Computed values

Within r2SCAN, the (10-10) surface of MoN in P63/mmc (4.9 Å film) is found to have a density of states within about 0.2 eV of the Fermi level of 0.479 states/eV per atom.
Within PBEsol, ordered Ta$_{0.5}$Nb$_{0.5}$C(110) in P4/mmm (6.6 Å film) is found to have a work function of 3.5 eV.
Within r2SCAN, MnP-type NiSi in Pnma (remark: doubtful: the k-mesh, or the interpolation on it, may be too coarse) is found to have a lattice constant a of 5.102 Å, a lattice constant b of 3.357 Å and a lattice constant c of 5.555 Å. In the lab, it shows a = 5.182, b = 3.334, c = 5.619 Å (powder X-ray diffraction, on the paper's own axes).
Cu substituting for Co in B20 CoGe in P213 (12.5% Cu) was studied in PBE (remark: doubtful), where its net spin moment of the cell equals 0.149 μB and its largest spin moment on one atom equals 0.025 μB.
Cu2Sb-type MnAlGe(100) (5.8 Å film) was studied in LDA, where its work function equals 4.5 eV.
Within LDA, HgMg$_3$S$_2$Se$_2$ in P3m1 (remark: doubtful: it includes the strain energy of another functional's geometry) is found to have a formation energy of -1.1 eV/atom.
Chlorine substituting for selenium (site 1 of 6) in NbWSSe$_3$ in Pm (8.33% Cl) was studied in PBE+D3(BJ), where its lattice constant a equals 5.740 Å, its lattice constant b equals 3.304 Å, its lattice constant c equals 12.46 Å, its mean distance from the doped site to its 3 nearest neighbours equals 2.501 Å and its change in volume per atom equals -0.668 %.
Within PBEsol, GeSn$_2$SiO$_8$ in P2/m is found to have a mean distance from Si to its 6 nearest neighbours of 1.842 Å and a mean distance from Sn to its 6 nearest neighbours of 2.043 Å.
rutile-type SiO$_2$(100) (10.6 Å film) was studied in non-SCC DFTB (tight binding), where its surface energy equals 0.9 J/m2. As measured, SiO2 (phase not stated) has a mean surface energy of 0.287 J/m² (surface free energy in vacuo).
Within PBEsol, the (0001) surface of Ti in P6/mmm (6.5 Å film) is found to have a work function of 3.4 eV. When Ti (P63/mmc) is measured, the work function is 4.45 eV ((0001) face).
Sc3InN4 in R-3m was studied in PET-OMat-S+D3(BJ) (machine-learned potential), where its volume equals 12 Å³/atom.
Within PBEsol, a neutral missing aluminum atom in ordered Ga$_{0.75}$Al$_{0.25}$N in P-43m (32-atom cell) is found to have a net spin moment of the cell of 3 μB and a largest spin moment on one atom of 0.452 μB.
Pd$_2$LiBi(110) in P4/mmm (9.7 Å film) was studied in PBEsol, where its computed band gap equals 0.0 eV.
Within r2SCAN, Pb substituting for Tl (10-fold site) in tetragonal TlS in I4/mcm (1 in 16) is found to have a lattice constant a of 7.770 Å, a lattice constant c of 6.937 Å, a mean distance from the doped site to its 10 nearest neighbours of 3.296 Å and a change in volume per atom of -2.178 %.
ZrCuSiP(100) in P4/nmm (7.1 Å film) was studied in WC, where its density of states within about 0.2 eV of the Fermi level equals 0.478 states/eV per atom.
Within PBE+D3(BJ), Sn2GeSe6 in P-31m is found to have a lattice constant a of 6.517 Å, a lattice constant c of 6.030 Å, a density of 5.868 g/cm³, a mean distance to the nearest neighbour of 2.625 Å and a mean spacing of the layers of 6.030 Å.
Within optB88-vdW, rocksalt LiCl(110) in Fm-3m (7.2 Å film) is found to have a computed band gap of 5.2 eV. As measured, bulk LiCl (rock salt, Fm-3m) has a band gap of 9.4 eV (mostly low-temperature values).
Within LDA, Fe$_3$Co(100) in Pmma (4.0 Å film) is found to have a work function of 4.8 eV.
Ga2BSb3 in Cc was studied in LDA, where its volume equals 24 Å³/atom.
zincblende HfC(110) (7.1 Å film) was studied in PBEsol, where its surface energy equals 2.1 J/m2. When HfC (phase not stated) is measured, the mean surface energy is 1.825 J/m² (1773 K, multiphase equilibrium).
Within PET-OMat-S+D3(BJ) (machine-learned potential), ordered Mg$_{0.5}$Zn$_{0.5}$Se in Cm is found to have a volume of 24 Å³/atom.
Within PBEsol, Cu2MnSnS4 in Fmm2 is found to have a lattice constant a of 7.674 Å, a lattice constant b of 7.677 Å, a lattice constant c of 10.70 Å, a density of 4.520 g/cm³, a mean distance to the nearest neighbour of 2.311 Å and a mean distance from Sn to its 4 nearest neighbours of 2.454 Å. Experiment gives Cu2MnSnS4 (tetragonal, I-42m) a density of 4.38 g/cm³.
Within r2SCAN+D3(BJ), a 2D slab of ordered In$_{0.75}$Ga$_{0.25}$Te in Pm (2 layers) is found to have an electron effective mass of 0.18 m_e.
ScTi$_2$N$_3$ in Immm was studied in PBE, where its formation energy equals -1.8 eV/atom.
Substitutional Sb on the W site in WVS4 in P-6m2 (1 in 4) was studied in PBE+D3(BJ), where its substitution energy equals 5.4 eV.
Within AM05, tin substituting for chromium in fluorite-type CrH$_2$ (1 in 8) (remark: not the ground state; doubtful: it includes the strain energy of another functional's geometry) is found to have a substitution energy of 3.7 eV.
A sheet of Bi2InSbTe6 in Pm (1 layer) was studied in LDA (remark: doubtful), where its electron affinity equals 5.0 eV.
MoWP2O10 in P4mm was studied in PBEsol, where its formation energy equals -2.2 eV/atom.
Neutral selenium on the tellurium site (site 6 of 7) in ordered WSe$_{0.25}$Te$_{1.75}$ in P3m1 (36-atom cell, from the pure elements) was studied in r2SCAN+rVV10 (remark: doubtful: it includes the strain energy of another functional's geometry), where its formation energy equals -0.6 eV.
Neutral gallium on the aluminum site (next to 1 N) in Ga$_2$Al$_2$N$_3$P in P3m1 (32-atom cell) was studied in PBEsol, where its density of states within about 0.4 eV of the Fermi level equals 0.061 states/eV per atom.
The (010) surface of Cu2ClBr in Pmc21 (6.6 Å film) was studied in PBEsol, where its surface energy equals 0.0 J/m2.
Within r2SCAN, ScNbB$_2$(100) in Pmn2$_1$ (7.9 Å film) is found to have a surface energy of 2.5 J/m2.